Calculated properties

orthorhombic EuPt [Cmcm] was studied in PET-OMat-S (machine-learned potential), where its bulk elastic modulus equals 66 GPa. tetragonal FeCo<sub>2</sub>In [P4/mmm] was studied in r2SCAN, where its density of states N(E) averaged over approximately E<sub>F</sub> ± 0.2 eV equals 0.699 states/eV per atom, its mean Fermi velocity ⟨v<sub>F</sub>⟩ equals 2.918 10⁵ m/s, its near-E<sub>F</sub> spin polarization equals -52.58 % and its maximum site-projected spin moment equals 3.044 Bohr magnetons. An ultrathin sheet of GeSeTe (under an in-plane biaxial strain of -0.5%) was studied in SOGGA, where its lowest q = 0 optical phonon frequency ν<sub>opt</sub> (minus sign if imaginary) equals 77.90 cm^-1. Within PBEsol, trigonal NaCrSe<sub>2</sub> [P-3m1] is found to have a total magnetic moment per atom of 0.75 μ_B/atom. In experiments on NaCrSe2 (R-3m), the saturation moment per atom is 0.75 μB (single crystal, in a saturating field, 2 K, SQUID magnetometry). tetragonal HfMn<sub>2</sub>P<sub>2</sub> [I4/mmm] was studied in PBEsol+DMFT, where its largest long-lived d-shell local moment in the paramagnetic state equals 0.276 Bohr magnetons, its maximum instantaneous local moment of a d shell equals 1.832 Bohr magnetons and its ratio of the quasiparticle effective mass to the band mass equals 1.319. tetragonal MnNi<sub>3</sub>Pd [I4mm] was studied in HSEsol, where its density of states N(E) averaged over approximately E<sub>F</sub> ± 0.2 eV equals 0.251 states/eV per atom, its near-E<sub>F</sub> spin polarization equals -17.25 % and its maximum site-projected spin moment equals 3.880 Bohr magnetons. tetragonal Ti<sub>2</sub>MnNi<sub>2</sub>CoAl<sub>2</sub> [P-4m2] was studied in LDA (remark: doubtful: it includes the strain energy of another functional's geometry), where its formation energy per atom equals -0.58 eV atom⁻¹. Within rVV10, triclinic C<sub>6</sub>H<sub>8</sub>B<sub>2</sub>Se<sub>4</sub> [P-1] is found to have a calculated lowest direct bandgap of 1.988 eV. Within r2SCAN, tetragonal Mo<sub>2</sub>RhCo [P4/mmm] is found to have an elastic stiffness c13 of 194.6 GPa, an elastic stiffness c33 of 457.3 GPa, an elastic stiffness c44 of 178.0 GPa, a Poisson's ratio from the Hill-averaged bulk and shear moduli of 0.288, a longitudinal wave speed c<sub>L</sub> in a polycrystal of 6.583 km s⁻¹ and a transverse wave speed c<sub>T</sub> in a polycrystalline solid of 3.590 km s⁻¹. tetragonal FrLiHgTe<sub>2</sub> [I-4m2] was studied in PET-MAD-S 1.6 (machine-learned potential), where its lowest q = 0 optical phonon frequency ν<sub>opt</sub> (minus sign if imaginary) equals 34.76 cm^-1. orthorhombic K<sub>2</sub>TlAs [Amm2] was studied in PBEsol, where its polycrystalline shear modulus in the Voigt-Reuss-Hill approximation equals 8.00 GPa, its VRH-averaged elastic modulus E equals 20.72 GPa, its Poisson's ratio from the Hill-averaged bulk and shear moduli equals 0.295, its longitudinal wave speed c<sub>L</sub> in a polycrystal equals 2.559 km s⁻¹, its transverse wave speed c<sub>T</sub> in a polycrystalline solid equals 1.381 km s⁻¹ and its Debye temperature from elastic constants equals 139.8 K. Within HSE06+D3(BJ), monoclinic C<sub>10</sub>H<sub>10</sub>Cl<sub>4</sub>N<sub>2</sub>Pt [C2/m] is found to have a lowest q = 0 optical phonon frequency ν<sub>opt</sub> (minus sign if imaginary) of 40.06 cm^-1. tetragonal LaCuOTe [P4/nmm] was studied in r2SCAN+D4, where its reciprocal of the direction-averaged inverse hole effective mass equals 0.473 m_e. Be3N2 [P63/mmc] (+1.5% biaxial strain in the (0001) plane) was studied in PET-OMAD-S (machine-learned potential), where its energy relative to the unstrained structure equals 5.363 meV per atom and its average in-plane stress (tensile positive) equals 8.228 GPa. Within PET-OMAD-S (machine-learned potential), Nb3Ga2 [P4/mbm] is found to have a formation energy per atom of -0.39 eV atom⁻¹. Within r2SCAN, tetragonal Fe<sub>6</sub>SiGe [P4/mmm] (opposite spins on successive (100) layers) is found to have a total magnetic moment per atom of 0.09 μ_B/atom.